Calculated properties

crystal; symmetry; case; theory; volume [Å³ per atom]; measured
Al2In2N2PAs; Pmm2; -; HSE06; 18; -
rhombohedral Ga3AlP4; R3m, #160; -; GFN1-xTB (tight binding); 22; -
Ba2MgS2I2; I4/mmm; -; r2SCAN; 32; -
rhombohedral SbAsP6; R3, #146; -; BLYP+D3(BJ)+SOC; 21; -
orthorhombic Fe2Pd7; Fmmm, #69; -; r2SCAN; 14; -
trigonal Mn2RuC6As6; P-31m, #162; -; r2SCAN; 22; -
ε-Ag3Sn; -; uniaxial strain ε = +0.75% along [010]; HSE06; 19; unstrained Ag3Sn (Pmmn): volume = 18.49 Å³/atom (diffraction)
tetragonal CuGa3As2Se2; P-4m2, #115; pressurized to 3 GPa; OFR2; 21; -
orthorhombic CsCdZn3As3; Pmm2, #25; -; PBEsol; 24; -
tetragonal BeMgSn2As4; I-42m, #121; -; BEEF-vdW; 26; -
tetragonal LaSb2O4I; P4/mmm, #123; -; r2SCAN; 18; -
trigonal K3H2F; P-3m1, #164; -; SevenNet-0 (machine-learned potential); 22; -
orthorhombic TaNb3Au; Cmmm, #65; -; BEEF-vdW; 18; -
tetragonal ZrHfGe2Sb2; P4mm, #99; -; optB86b-vdW; 21; -
orthorhombic InAl3P2As2; Pmm2, #25; -; GFN1-xTB (tight binding); 23; -
Ti2Cu; I4/mmm; -; r2SCAN; 15; -
In2AlGaAs2Sb2; Pm; -; AM05; 29; -
rhombohedral Al2B3P4Sb; R3m, #160; -; PBEsol; 16; -
Mg6GeO8; Fm-3m; -; r2SCAN; 10; -
monoclinic InGa3AlAs2Sb3; Cm, #8; -; r2SCAN; 27; -
orthorhombic PbGeSi2O8; Immm, #71; -; PET-OMAD-S (machine-learned potential); 10; -
tetragonal AgCuAlGaTe4; I-4, #82; -; LDA; 28; -
Mg2Zn2SO3; Cm; -; PBEsol; 14; -
orthorhombic AlInGa2As3Sb; Amm2, #38; biaxially strained by +3% in the (001) plane; PET-MAD-S 1.6 (machine-learned potential); 26; -
orthorhombic Tl2Au2Se3S; Amm2, #38; uniaxial strain ε = -1.2% along [010]; HSE06; 28; -
SrMgCdSn2; F222; -; PET-MAD-S 1.6 (machine-learned potential); 28; -
tetragonal Ag2Zn; I4/mmm, #139; biaxially strained by -1.2% in the (100) plane; r2SCAN; 16; -
trigonal NbTiMo4; P3m1, #156; -; PET-MAD-S 1.6 (machine-learned potential); 16; -
monoclinic Ga2AlB3N2P4; Cm, #8; -; HSE06; 13; -
trigonal CaInVF6; P312, #149; uniaxial strain ε = -0.75% along [0001]; HSE06; 18; -
cubic Sc3NbO; Pm-3m, #221; -; r2SCAN; 17; -
2H-SnS2; -; uniaxial strain ε = -1% along [1-100]; optPBE-vdW; 24; -